Simulation summary

According to MACE-MPA-0 (machine-learned potential), Ni₃InSn₂ [P6/mmm] has a ΔE_f of -0.22 eV/atom.
According to PET-MAD-S 1.6+D3(BJ) (machine-learned potential), RbBaTeF [P4/nmm] has a ΔE_f of -2.48 eV/atom.
At the PET-MAD-S 1.6 (machine-learned potential) level, RbTaF6 [R-3m] shows a ΔE_f of -3.50 eV/atom.
According to rMS-RPBEl, Ru3Ir2Co2 [R-3m] (remark: doubtful: it includes the strain energy of another functional's geometry) has a ΔE_f of 0.12 eV/atom.
According to SevenNet-l3i5 (machine-learned potential), VMo₃Se₇Te [P3m1] (remark: doubtful: it includes the strain energy of another functional's geometry) has a ΔE_f of -0.63 eV/atom.
According to rev-vdW-DF2, Mo₆RhPd [Pm3̄] (remark: doubtful: it includes the strain energy of another functional's geometry) has a ΔE_f of 0.05 eV/atom.
According to mBEEF, BaSrIr2Rh4In8 [P2/m] (remark: doubtful: it includes the strain energy of another functional's geometry) has a ΔE_f of -0.36 eV/atom.
At the LDA level, Na₂CoS₂ [Ibam] (remark: doubtful: it includes the strain energy of another functional's geometry) shows a ΔE_f of -0.82 eV/atom.
At the SevenNet-l3i5 (machine-learned potential) level, CoNi₄ [I4/mmm] shows a ΔE_f of -0.01 eV/atom.
According to LDA, ordered Ba₃Sn₀.₅Si₀.₅O [P4/mmm] has a ΔE_f of -1.45 eV/atom.
At the PET-MAD-S 1.6 (machine-learned potential) level, Hf₂Ga₂C [R3̄m] shows a ΔE_f of -0.66 eV/atom.
At the PBEsol level, ErRu₂GeC [Cmcm] shows a ΔE_f of -0.46 eV/atom.
At the PBEsol level, Co5Ni7 [Cmmm] shows a ΔE_f of 0.00 eV/atom.
At the r²SCAN level, CaPbY₄O₈ [F4̄3m] shows a ΔE_f of -3.38 eV/atom.
At the r²SCAN level, Sn₄Zr₄CN [C2/m] shows a ΔE_f of 0.28 eV/atom.
According to PBEsol, Sc2Ge2O7 [P43212] has a ΔE_f of -2.59 eV/atom.
According to PBEsol, Ti3Ru4Ge4 [Immm] has a ΔE_f of -0.42 eV/atom.
At the LDA level, ordered HgGeP₀.₅As₁.₅ [C2] (ordered, space group C2, 42% unlike pairs) (remark: doubtful: it includes the strain energy of another functional's geometry) shows a ΔE_f of 0.01 eV/atom.
At the HSE06 level, MoRu5Si4 [P4/mmm] shows a ΔE_f of -0.70 eV/atom.
At the HSE06 level, barium titanium selenide [P4mm] shows a ΔE_f of -1.60 eV/atom.
According to OFR2, Hf2PtSi2 [Immm] has a ΔE_f of -0.95 eV/atom.
At the r²SCAN level, NiAg8 [I4/mmm] shows a ΔE_f of 0.09 eV/atom.
According to r²SCAN, Hf₃RhNi₂Al₃ [P6̄2m] has a ΔE_f of -0.73 eV/atom.
According to LDA, NiCu15 [P-6m2] (remark: doubtful: it includes the strain energy of another functional's geometry) has a ΔE_f of 0.03 eV/atom.
According to r²SCAN, Sr₂BiTaO₆ [Amm2] has a ΔE_f of -2.64 eV/atom.
At the SevenNet-l3i5+D3(BJ) (machine-learned potential) level, BiTeF [P3m1] shows a ΔE_f of -1.17 eV/atom.
According to PET-OMAD-S (machine-learned potential), ZrAuSn [P63/mmc] has a ΔE_f of -0.51 eV/atom.
According to r²SCAN, Zr₃Pd₂Si₄ [C2/m] has a ΔE_f of -0.87 eV/atom.
According to PET-MAD-S 1.6 (machine-learned potential), ordered Mg₀.₂Zn₀.₈S₀.₈Se₀.₂ [Imm2] has a ΔE_f of -1.11 eV/atom.
According to PBEsol, Tl₂MnSnTe₄ [I4̄2m] has a ΔE_f of -0.17 eV/atom.
At the BEEF-vdW level, Mo₂Sn₂C [P6₃/mmc] shows a ΔE_f of 0.08 eV/atom.
Measurements on LaGa2 (P6/mmm) find a formation enthalpy of -208 kJ/mol (give or take 0.025, by direct synthesis calorimetry). According to mBEEF, LaGa₂ [Fd3̄m] has a ΔE_f of -0.65 eV/atom.